Computed values

| crystal | space group | case | functional | remark | result | expt. |
|---|---|---|---|---|---|---|
| SnSi2GeO8 | #5 | +3.6% strain along the [010] axis, no transverse cell relaxation | DFT-PBEsol | without LO-TO splitting | highest Γ-point phonon frequency 1073 cm^-1 | - |
| BaSrZrPbO6 | #216 | - | DFT-PBE | doubtful | m_h* (harmonic average over directions) 1.262 m₀ | - |
| MoP | #187 | (0001)-plane biaxial strain: -0.5% | DFT-r2SCAN | - | calculated energy gap 0.00 eV | unstrained MoP (P-6m2): band gap 0 eV (a metal, no gap) |
| Al2O3 | #160 | - | rigid-ion Morse (force field) | - | cell volume per atom 8.8 A^3/atom | Al2O3 (R-3c): volume 8.48 Å³/atom (diffraction) |